DFT results

Compound  Symmetry  Case  Method  Result  observed
V2Ru  P4/mmm  -  DFT (PBEsol)  density of states within about 0.2 eV of the Fermi level 0.883 states/eV per atom; shear modulus (Hill average) 93.93 GPa; Young's modulus (Hill average) 250.9 GPa; elastic constant C11 406.0 GPa; elastic constant C12 185.7 GPa; elastic constant C13 170.4 GPa  -
Nb2PtS4Se2  P3m1  -  rVV10  elastic constant C33 46.14 GPa; elastic constant C44 14.42 GPa; Poisson's ratio (Hill average) 0.256  -
CsAu3S2  P-3m1  -  hybrid DFT (HSE06)  volume 32.8 Å³ per atom  volume 28.11 Å³/atom (diffraction)
ZrS2  P21/c  -  DFT (r2SCAN)  highest zone-centre vibration of the computed cell 395.8 cm⁻¹  -
MnSi4  Im-3m  -  OFR2  volume 14.6 Å³ per atom  -
L12 FePd3  Pm-3m  +4.5% biaxial strain in the (110) plane, other dimensions held  DFT (r2SCAN)  density of states within about 0.2 eV of the Fermi level 0.611 states/eV per atom; mean Fermi velocity 3.818 10⁵ m/s; spin polarisation near the Fermi level -47.03 %; largest spin moment on one atom 3.651 μB; energy relative to the unstrained cell 67.21 meV/atom; mean in-plane stress, positive in tension 14.67 GPa  unstrained FePd3 (Cu3Au type, Pm-3m): ordered moment 2.73 μB (for Fe, 300 K, neutron diffraction and magnetization)
ScGa2AlN4  P2/m  -  MACE-MPA-0 (machine-learned potential)  shear modulus (Hill average) 100.6 GPa; Young's modulus (Hill average) 260.9 GPa; Poisson's ratio (Hill average) 0.296; longitudinal speed of sound in a polycrystal 7.882 km/s; transverse speed of sound in a polycrystal 4.241 km/s; elastic Debye temperature 656.0 K  -
ZnSiN2  I-42d  -  PET-MAD-S 1.6 (machine-learned potential)  volume 10.2 Å³ per atom  -